## copper indium telluride (space group No. 122), germanium replacing copper, substituted fraction x = 1/8
PET-OMat-S (machine-learned potential) results
ΔE$_{sub}$: 1.21 eV

## arsenopyrite-type FeAsTe, (0 1 0) slab, film thickness 9.1 Å
PBEsol results
E$_{surf}$: 1.23 J m-2

## SrSc$_2$TiO$_6$ (space group No. 31), sodium replacing strontium, substituted fraction x = 1/4
HSE06 results
calculated maximum bandgap in the neighbourhood of the Fermi energy: 3.068 eV
calculated HOMO-LUMO gap: 1.817 eV
net magnetic moment of the simulation cell (spin only): 1 μ_B
largest single-site spin moment (m$_{max}$): 0.731 μ_B

## Cd4ZnSTe4 (space group R3m)
HSE06 results
V/N: 32.0 Å³/atom

## ordered Cs$_{0.25}$Rb$_{0.75}$BrF (space group No. 38)
LDA results
remark: doubtful: it includes the strain energy of another functional's geometry
ΔH$_f$: -2.04 eV atom⁻¹

## SrPbZn2O2S2 (space group No. 156), sheet, layer count 2
rev-vdW-DF2 results
average nearest-neighbor distance: 2.168 Å
geometric thickness (center to center of the outermost atoms): 21.39 Å
mean interlayer distance: 11.93 Å

## CaVB4 (space group P6/mmm), Mn substituting for V, 1 in 4
mBEEF results
remark: doubtful: the average over energy may be far from the value at the Fermi level itself, and can even change the other way
electronic DOS in a window of about ±0.4 eV centered on the Fermi energy: 0.358 states/eV per atom

## rhodium tribromide (space group No. 12), atomically thin sheet, 1-layer slab
r2SCAN+D3(BJ) results
energy of cleavage: 0.24 J m-2

## CaAgBi (space group No. 36)
HSE06 results
calculated energy band gap: 0.18 eV

## mercury(I) sulfate (space group No. 13), neutral mercury vacancy, calculated in a cell of 28 atoms
rev-vdW-DF2 results
calculated maximum bandgap in the neighbourhood of the Fermi energy: 1.567 eV
calculated HOMO-LUMO gap: 1.567 eV

## ScVO$_3$ (space group No. 62), (0 0 1) slab, film thickness 10.0 Å
PBEsol results
largest single-site spin moment (m$_{max}$): 1.512 μ_B

## SnGe$_5$Si$_8$ (space group No. 8), neutral germanium vacancy (next to 3 Ge and 1 Si), calculated in a cell of 42 atoms
TM results
remark: doubtful: the moment doesn't fit the electron count, so bands are partly filled on this k-mesh
net magnetic moment of the simulation cell (spin only): 1.164 μ_B
largest single-site spin moment (m$_{max}$): 0.167 μ_B

## Ca$_3$Cu$_8$Ga$_3$ (space group No. 2), neutral copper antisite on the calcium site (15-fold site), calculated in a cell of 28 atoms
r2SCAN results
electronic DOS in a window of about ±0.4 eV centered on the Fermi energy: 0.364 states/eV per atom

## Rb$_2$CdF$_4$ (space group No. 139), (0 0 1) slab, film thickness 20.7 Å
PBEsol+D3 results
calculated min. direct gap: 4.502 eV

## IrAgCu2Al4 (space group P3m1)
HISS results
electronic DOS in a window of about ±0.4 eV centered on the Fermi energy: 0.181 states/eV per atom

## LaPO4 (space group P21/c)
HISS results
calculated maximum bandgap in the neighbourhood of the Fermi energy: 8.494 eV
calculated HOMO-LUMO gap: 8.494 eV
experiment: optical gap = 8.0 eV (host exciton creation energy near 10 K)

## Sc5SiTe5 (space group P-1), neutral Sc-on-Te antisite (site 1 of 3), 33-atom cell, from the pure elements
MACE-MPA-0 (machine-learned potential) results
formation energy: 2.17 eV

## Si$_2$CSn (space group No. 42)
r2SCAN results
ΔH$_f$: 0.39 eV atom⁻¹

## TbFe4Al8 (space group I4/mmm), V_{Fe}^× center, cell size N_atoms = 26
PBEsol+DMFT results
largest persistent d-electron local moment in the paramagnet: 1.069 μ_B
maximum short-time (τ = 0) d-shell moment: 1.935 μ_B

## Zn6STe5 (space group Pm), neutral Te vacancy (site 2 of 5), 24-atom cell, from the pure elements
PBEsol results
formation energy: 3.07 eV

## BaCu$_4$P$_2$ (space group No. 12), (1 1 0) slab, film thickness 11.4 Å
HSE06 results
remark: doubtful
electron work function: 4.61 eV

## Sc2Mn2O7 (space group Fd-3m)
PBEsol+DMFT results
largest persistent d-electron local moment in the paramagnet: 2.961 μ_B
maximum short-time (τ = 0) d-shell moment: 3.163 μ_B

## NbW$_3$Se$_4$Te$_4$ (space group No. 156), gallium replacing tungsten (site 2 of 3), substituted fraction x = 1/9
r2SCAN+rVV10 results
electronic DOS in a window of about ±0.4 eV centered on the Fermi energy: 0.394 states/eV per atom

## TiVMoCo (space group F-43m), neutral Ti vacancy, 32-atom cell, from the pure elements
r2SCAN results
formation energy: 3.55 eV

## LaAgMoWO$_8$ (space group No. 82)
r2SCAN+rVV10 results
remark: doubtful: it includes the strain energy of another functional's geometry
ΔH$_f$: -2.46 eV atom⁻¹

## Sc2SnAs (space group R-3m), neutral Sc-on-Sn antisite, 28-atom cell
PBEsol results
electronic DOS in a window of about ±0.4 eV centered on the Fermi energy: 0.597 states/eV per atom

## Y$_5$GeTe$_4$ (space group No. 87), (0 0 1) slab, film thickness 12.0 Å
PET-OMAD-S (machine-learned potential) results
E$_{surf}$: 0.48 J m-2

## Hf$_5$Rh$_4$Cu (space group No. 123), (1 1 0) slab, film thickness 4.6 Å
HSE06 results
remark: doubtful
electronic DOS in a window of about ±0.2 eV centered on the Fermi energy: 0.557 states/eV per atom

## kesterite Cu2ZnSnSe4 (space group I-4)
LDA results
calculated maximum bandgap in the neighbourhood of the Fermi energy: 0.471 eV
calculated HOMO-LUMO gap: 0.041 eV
experiment: band gap = 1.0 eV (tetragonal)

## Sc$_3$Hf$_3$MnTe$_2$ (space group No. 189)
r2SCAN+rVV10 results
remark: doubtful
V/N: 21.5 Å³/atom

## Mg2C3 (space group C2/m), (010) surface, 11.6 Å film
HSE03 results
calculated min. direct gap: 2.413 eV

## MgHg2S3 (space group Imm2)
PET-MAD-S 1.6 (machine-learned potential) results
remark: without LO-TO splitting
highest phonon wavenumber at q = 0 (without LO–TO splitting): 348 cm-1